DFT results

## Mg3PoSe2 (P6_3/mmc)
r2SCAN+rVV10 results
calculated band gap: 0.74 eV

## LaIrGe (I41md)
r²SCAN results
calculated band gap: 0.00 eV
experiment: band gap = 0 eV (tI12 (LaPtSi), a metal, no gap)

## LaMgPt2Si (P4/nmm)
GGA-PBE results
formation energy: -0.99 eV per atom

## BiBr (C2/m)
r2SCAN+rVV10 results
volume: 34.8 Å³ per atom

## SiO2 (Ima2)
r²SCAN results
bulk modulus: 29 GPa
experiment: SiO2 (amorphous): bulk modulus = 38 GPa (293 K)

## Cs2In5K2Ni3 (P-3m1)
r²SCAN results
magnetic moment: 0.00 μB per atom

## K2Te7 (R-3)
r2SCAN+rVV10 results
bulk modulus: 22 GPa

## As2AuLa (P4/nmm)
GGA-PBE results
volume: 22.7 Å³ per atom

## Fe2SSe3 (Pm)
r2SCAN+rVV10 results
volume: 15.6 Å³ per atom

## Gd3N4U (I4/mmm)
r²SCAN results
density: 10.50 g/cm³
energy above competing phases: 23 meV/atom
cohesive energy: 6.31 eV/atom
states at Fermi level: 0.41 per eV per atom

## CrFeNiO4 (Imma)
GGA-PBE results
volume: 10.3 Å³ per atom

## Fe2NiO4 (Ima2)
r2SCAN+U results
magnetic moment: 1.14 μB per atom
experiment: Fe2NiO4 (spinel, Fd-3m): saturation moment per atom = 0.343 μB

## Ni4O9Rb5 (Imm2)
r²SCAN results
volume: 20.4 Å³ per atom

## TaReB (P-62m)
GGA-PBE results
bulk modulus: 310 GPa

## BeGe3K2 (Imm2)
r2SCAN+rVV10 results
formation energy: -0.14 eV per atom

## Ag3Ba3Bi2Sb (P3m1)
HSE results
calculated least direct gap: 0.26 eV
density: 7.10 g/cm³

## chalcopyrite AlCuSe2
HSE06 under pressure (with r2SCAN's cells and pressures) results
HSE06 gap's slope with the logarithm of the volume: -4.72 eV
least direct HSE06 gap's slope with the logarithm of the volume: -4.72 eV

## rhombohedral Ba2BiO6Sb
GGA-PBE results
density: 7.21 g/cm³
energy above competing phases: -28 meV/atom
cohesive energy: 4.78 eV/atom

## AuBiNiSn (P3m1)
r²SCAN results
bulk modulus: 95 GPa

## IrLi4O4 (P2/m)
r²SCAN results
volume: 9.4 Å³ per atom

## Cl6TcTl2 (Fm-3m)
r2SCAN+rVV10 results
largest atomic moment: 2.02 μB
magnetisation: 0.00 T
lead of parallel spins over the best other order: -14 meV per magnetic atom

## ilmenite-type ZnSiO3 (R-3)
r²SCAN results
volume: 9.0 Å³ per atom
experiment: ZnSiO3 (C2/c): volume = 11.05 Å³/atom (diffraction)

## Au5Eu (P6/mmm)
r²SCAN results
volume: 21.0 Å³ per atom
experiment: volume = 20.53 Å³/atom (diffraction)

## orthorhombic CrLaO3
GGA-PBE results
largest atomic moment: 2.23 μB
magnetisation: 0.00 T
lead of parallel spins over the best other order: -97 meV per magnetic atom
experiment: ordered moment = 2.45 μB (for Cr, 4.2 K)

## rutile F2Mg (P4_2/mnm)
HSE results
calculated least direct gap: 9.47 eV
experiment: band gap = 12.4 eV (reflectance)

## antifluorite Ca2Si
r2SCAN+rVV10 results
density: 1.98 g/cm³
energy above competing phases: 10 meV/atom
cohesive energy: 3.63 eV/atom
experiment: Ca2Si (PbCl2 type, Pnma): density = 2.17 g/cm³

## ClN3S4 (Fmm2)
rev-vdW-DF2 results
formation energy: 0.32 eV per atom

## Al4F17Rb5 (P4/mmm)
r²SCAN results
formation energy: -3.58 eV per atom

## Cu5Li2S5 (P3m1)
r²SCAN results
volume: 15.9 Å³ per atom

## BaF6Zn2 (P6_3/mcm)
DD-r2SCANH with spin-orbit coupling results
calculated band gap: 10.63 eV

## ZrCo4Si2 (P42/mnm)
r²SCAN results
largest atomic moment: 1.54 μB
magnetisation: 0.76 T
size of the spin polarisation at Fermi level: 23 %
lead of parallel spins over the best other order: 19 meV per magnetic atom

## Br6CaCs2Sc (R3m)
HSE results
calculated band gap: 1.41 eV